{"compound": "SnS2 (001) surface", "space_group": "Fd-3m, no. 227", "system": "t_film = 7.9 Å", "method": "PBE", "ionization potential [eV]": 6.01, "measured": "SnS2 (2H polytype, hexagonal layered, P-3m1): ionisation energy = 6.44 eV (single crystal, (001) face, 300 K, XPS valence band and secondary electron cut-off)"}
{"compound": "Y2Sc3InAl2N8", "space_group": "Pm", "method": "vdW-DF", "reciprocal of the direction-averaged inverse hole effective mass [m_0]": 0.530}